When TlPm3Te2 (C2/c) is calculated with r2SCAN+rVV10 (remark: 4f moments left out), the magnetization M is 0.00 Bohr magnetons per atom.
We ran PBE0 on CaGe(PO4)2 (C2/c) and found that its magnetization M is 0.00 Bohr magnetons per atom.
We ran DFT-LDA on SrCo2Ge2 (I4/mmm) and found that its magnetization M is 0.00 Bohr magnetons per atom.
We ran HSE06 hybrid DFT on CuMg2InSe4 (Cm) and found that its magnetization M is 0.00 Bohr magnetons per atom.
When kyanite (Al2SiO5) (P-1) is calculated with r2SCAN+rVV10, the magnetization M is 0.00 Bohr magnetons per atom.
When ZnHfO3 (R-3c) is calculated with r2SCAN meta-GGA, the magnetization M is 0.00 Bohr magnetons per atom.
We ran r2SCAN meta-GGA on Y2PPo (I41/amd) and found that its magnetization M is 0.00 Bohr magnetons per atom.
We ran rev-vdW-DF2 on BiSe4S (P2/m) and found that its magnetization M is 0.00 Bohr magnetons per atom.
We ran HSE06 hybrid DFT on CuCd2GaTe4 (I-4) and found that its magnetization M is 0.00 Bohr magnetons per atom.
We ran r2SCAN meta-GGA on DyWB4 (Pbam) (remark: 4f moments left out) and found that its magnetization M is 0.00 Bohr magnetons per atom.
When HfNb5C4 (C2/m) is calculated with r2SCAN meta-GGA, the magnetization M is 0.00 Bohr magnetons per atom.
We ran DFT (PBEsol) on α-Co3Sn2 and found that its magnetization M is 0.00 Bohr magnetons per atom.
We ran r2SCAN meta-GGA on Mg2CdZnSe4 (I-42m) and found that its magnetization M is 0.00 Bohr magnetons per atom.
When Mn2Co4GaGe (R-3m) is calculated with r2SCAN meta-GGA, the magnetization M is 1.16 Bohr magnetons per atom.
We ran optB86b-vdW on CaIrSn2 (Cmcm) and found that its magnetization M is 0.00 Bohr magnetons per atom.
When BaZnPF (P4/nmm) is calculated with r2SCAN meta-GGA, the magnetization M is 0.00 Bohr magnetons per atom.
When RbFeTi3O8 (Cm) is calculated with r2SCAN+U, the magnetization M is 0.00 Bohr magnetons per atom.
We ran r2SCAN+rVV10 on NaSi2P3 (Cc) and found that its magnetization M is 0.00 Bohr magnetons per atom.
When Cd3MnTe4 (I-42m) is calculated with r2SCAN meta-GGA, the magnetization M is 0.00 Bohr magnetons per atom.
We ran r2SCAN meta-GGA on ThMg (P4/nmm) and found that its magnetization M is 0.00 Bohr magnetons per atom.
We ran r2SCAN meta-GGA on EuBCO (Ba2EuCu3O7) and found that its magnetization M is 0.00 Bohr magnetons per atom.
We ran r2SCAN meta-GGA on MgCu2-type dysprosium dialuminide (remark: 4f moments left out) and found that its magnetization M is 0.00 Bohr magnetons per atom. Experiment gives it a net moment of 3.32 μB/atom (give or take 0.1, extrapolated to infinite field, at 2 K, by magnetometry, on a polycrystal).
We ran r2SCAN+rVV10 on Hg3ZnS4 (I-42m) and found that its magnetization M is 0.00 Bohr magnetons per atom.
We ran r2SCAN meta-GGA on CaTi4O9 (P4/n) and found that its magnetization M is 0.00 Bohr magnetons per atom.